tetragonal Cu2Si2Sr (I4/mmm, #139) / r²SCAN / cell volume per atom: 17.2 A^3/atom [lab value: volume = 17.64 Å³/atom (diffraction)]
triclinic Al14O33Sr12 (P1, #1) / PBE0 / cell volume per atom: 15.9 A^3/atom
tetragonal FeSn4 (P4/mmm, #123) / r²SCAN / cell volume per atom: 24.2 A^3/atom
cadmium thiogallate (CdGa2S4) / r²SCAN / cell volume per atom: 22.8 A^3/atom [lab value: volume = 22.37 Å³/atom (diffraction)]
CsCl-type CdSc / r²SCAN / cell volume per atom: 21.8 A^3/atom
tetragonal Bi2OSe2 (P4/nmm, #129) / r2SCAN+rVV10 / cell volume per atom: 23.9 A^3/atom
trigonal LaMg2P2 (P-3m1, #164) / r²SCAN / cell volume per atom: 22.2 A^3/atom
ScHfPd6 (P4/mmm) / r²SCAN / cell volume per atom: 15.7 A^3/atom
monoclinic (C2H10N2)Br2 (C2/m, #12) / r2SCAN+D4 / cell volume per atom: 10.6 A^3/atom [lab value: volume = 10.63 Å³/atom (100 K, diffraction)]
cubic CoFe2Mn (F-43m, #216) / r²SCAN / cell volume per atom: 12.0 A^3/atom
cubic Ga4Ni4Y3 (I-43m, #217) / r²SCAN / cell volume per atom: 17.5 A^3/atom
tetragonal S2Si (I-42d, #122) / r2SCAN+rVV10 / cell volume per atom: 21.6 A^3/atom [lab value: volume = 21.34 Å³/atom (diffraction)]
double perovskite Ba2LuO6Sb / r2SCANh / cell volume per atom: 14.5 A^3/atom
hexagonal Ge3Sc10Te3 (P-62m, #189) / r²SCAN / cell volume per atom: 21.3 A^3/atom
tetragonal HgLi2O4Si (I-42m, #121) / HSE06 / cell volume per atom: 11.2 A^3/atom
CsCl-type InRh (Pm-3m, #221) / r²SCAN / cell volume per atom: 16.4 A^3/atom [lab value: volume = 16.32 Å³/atom (diffraction)]
Al2SiTe (C2/m) / r2SCAN+rVV10 / cell volume per atom: 25.8 A^3/atom
orthorhombic BaCuLaSe3 (Pnma, #62) / r²SCAN / cell volume per atom: 28.1 A^3/atom
rhombohedral LaN2Th (R-3m, #166) / optB86b-vdW / cell volume per atom: 17.7 A^3/atom
Sr2Cu5Al5 (Cmmm) / r²SCAN / cell volume per atom: 17.5 A^3/atom
rhombohedral GaInMgO4 (R3m, #160) / r²SCAN / cell volume per atom: 11.6 A^3/atom
hexagonal BaO9Si3Zr (P-6c2, #188) / r²SCAN / cell volume per atom: 14.3 A^3/atom
monoclinic Br6IrMg (C2, #5) / r²SCAN / cell volume per atom: 28.7 A^3/atom
tetragonal BaBiPr (I4/mmm, #139) / r²SCAN / cell volume per atom: 39.8 A^3/atom